cubic diamond (C), at 1.5 GPa by HSE06 => calculated band gap 5.38 eV; vs experimental value: C (diamond, Fd-3m) at ambient pressure: band gap 5.47 eV
Rb2PtS2 [Immm] by r2SCAN => calculated band gap 1.46 eV
CaAl2ZrO6 [P4/mmm] by HSE06@PBE => calculated smallest direct gap 4.432 eV
BaAl2B2O7 [R32], -1.5% biaxial strain in the (0001) plane by HSE06@PBE => calculated smallest direct gap 6.484 eV; vs experimental value: unstrained BaAl2B2O7 (R32): optical gap 6.19 eV
SiO2 [P6_222], +3% biaxial strain in the (0001) plane by PBE (remark: doubtful) => energy relative to the unstrained cell 11.06 meV/atom
HfTaPd2Si4 [Pm], +2% biaxial strain in the (100) plane, other dimensions held by PBE => density of states within about 0.2 eV of the Fermi level 0.312 states/eV per atom, energy relative to the unstrained cell 11.12 meV/atom, mean in-plane stress, positive in tension 5.350 GPa
Li4TiO4 [Cmcm], +1% uniaxial strain along [001], other dimensions held by PBE+U (remark: doubtful) => hole mass (harmonic mean over directions) 2.071 m_e
wurtzite InN by PBEsol (remark: doubtful) => shear modulus (Hill average) 51.72 GPa, Young's modulus (Hill average) 137.6 GPa, elastic constant C11 210.7 GPa, elastic constant C12 110.1 GPa, elastic constant C13 88.02 GPa, elastic constant C33 222.0 GPa; vs experimental value: C12 104 GPa (298 K); InN (P63mc): C11 225 GPa (film, grazing-incidence inelastic x-ray scattering), C13 108 GPa (film, grazing-incidence inelastic x-ray scattering), C33 265 GPa (film, grazing-incidence inelastic x-ray scattering)
NbSiAs [P4/nmm] by r2SCAN => density of states within about 0.2 eV of the Fermi level 0.185 states/eV per atom
AuAg9In2 [Cmmm] by r2SCAN => longest distance from In to its first shell of neighbours 3.007 Å
Sn2Si6CGe7 [P3m1] by PBE => density of states within about 0.4 eV of the Fermi level 0.136 states/eV per atom
Ge5SiP6 [Cm], -1.2% uniaxial strain along [100] by LDA (remark: doubtful: the gap is so narrow that the bands may be inverted) => mean electron mass 0.26 m_e